DFT results

Calculations on a substitutionally disordered alloy of CuAl<sub>0.25</sub>Ga<sub>0.75</sub>Se<sub>2</sub> in I-42d, no. 122 with r²SCAN yield a ΔE<sub>f</sub> of -0.62 eV per atom.

Calculations on a substitutionally disordered alloy of Gd<sub>0.75</sub>Sc<sub>0.25</sub>AlO<sub>3</sub> in Pnma, no. 62 with r²SCAN yield a ΔE<sub>f</sub> of -3.55 eV per atom.

Calculations on MgNb<sub>2</sub>O<sub>6</sub> in Pbcn, no. 60 with r²SCAN yield a ΔE<sub>f</sub> of -2.99 eV per atom. As measured, MgNb2O6 (Pbcn) has a formation enthalpy of -2576 kJ/mol (powder, DSC heat of reaction of MgO with Nb2O5).

Calculations on Ti<sub>2</sub>V<sub>2</sub>O<sub>7</sub> in C2/m, no. 12 with r2SCAN+U yield a ΔE<sub>f</sub> of -2.86 eV per atom.